Simulation summary

## CsLiMgO2 (space group C2/m)
GGA-PBEsol results
mean atomic volume: 15.0 A^3/atom

## Ba3SrPd4Ag2 (space group C2)
AM05 results
mean atomic volume: 25.3 A^3/atom

## NaYO2 (space group I41/amd)
vdW-DF3-opt1 results
mean atomic volume: 13.4 A^3/atom
lab value: NaYO2 (C2/c): volume = 13.62 Å³/atom (diffraction)

## Ca2Rh (space group Fm-3m)
LDA results
mean atomic volume: 25.3 A^3/atom

## BePbS₂ (space group Pmc2₁, #26)
vdW-DF3-opt1 results
mean atomic volume: 22.3 A^3/atom

## Mo₆IrPt (space group Pm3̄, #200)
LDA results
mean atomic volume: 14.9 A^3/atom

## Na3As-type lithium phosphide, external pressure of 12 GPa
LDA results
mean atomic volume: 11.3 A^3/atom
lab value: Li3P (P63/mmc) at ambient pressure: volume = 14.63 Å³/atom (167 K, diffraction)

## Ca₂AuO₂Br (space group R3̄m, #166), (0001)-plane biaxial strain: -4.5%
LDA results
mean atomic volume: 17.6 A^3/atom

## PtAl₃ (space group Pmmn, #59)
GGA-PBEsol results
mean atomic volume: 15.5 A^3/atom

## VTa₂N₃ (space group R32, #155)
HSE12 results
mean atomic volume: 9.9 A^3/atom

## YPt₂Au₃ (space group Imm2, #44)
MACE-MPA-0 (machine-learned potential) results
mean atomic volume: 18.9 A^3/atom

## Ni₆BSn₂ (space group Fm3̄m, #225)
BLYP results
mean atomic volume: 13.2 A^3/atom

## R-niobium pentoxide
r²SCAN results
mean atomic volume: 14.0 A^3/atom
lab value: volume = 14.64 Å³/atom (diffraction)

## Cs₂AsOF₅ (space group I4mm, #107)
r2SCAN+D3(BJ)-ATM results
mean atomic volume: 20.1 A^3/atom

## ZrWSn2Se6S2 (space group C2/m)
r2SCAN+D3(BJ)-ATM results
mean atomic volume: 25.2 A^3/atom

## Rh₂Sn₃Pb (space group Fmm2, #42), external pressure of 12 GPa
r2SCAN-L results
mean atomic volume: 18.9 A^3/atom

## In₃BN₂P₂ (space group P4̄m2, #115), (001)-plane biaxial strain: +0.75%
PET-OMAD-S (machine-learned potential) results
mean atomic volume: 16.7 A^3/atom

## ordered Mg₀.₂₅Cd₀.₇₅S (space group C2/m, #12)
GGA-PBEsol results
mean atomic volume: 19.2 A^3/atom

## chalcopyrite zinc tin phosphide, uniaxial strain ε = +3% along [110]
r²SCAN results
mean atomic volume: 22.9 A^3/atom

## BaScSiF (space group P4/nmm, #129)
GGA-PBEsol results
mean atomic volume: 24.2 A^3/atom

## Sr3NF3 (space group P21/m)
r²SCAN results
mean atomic volume: 18.6 A^3/atom

## RbCrF₆ (space group R3̄, #148)
HSE06 results
remark: doubtful
mean atomic volume: 16.5 A^3/atom

## TaMo2SiC4 (space group P3m1)
TM results
mean atomic volume: 12.1 A^3/atom

## ordered GaAs₀.₅Sb₀.₅ (space group P3m1, #156), uniaxial strain ε = -1.2% along [112̄0]
HISS results
mean atomic volume: 25.1 A^3/atom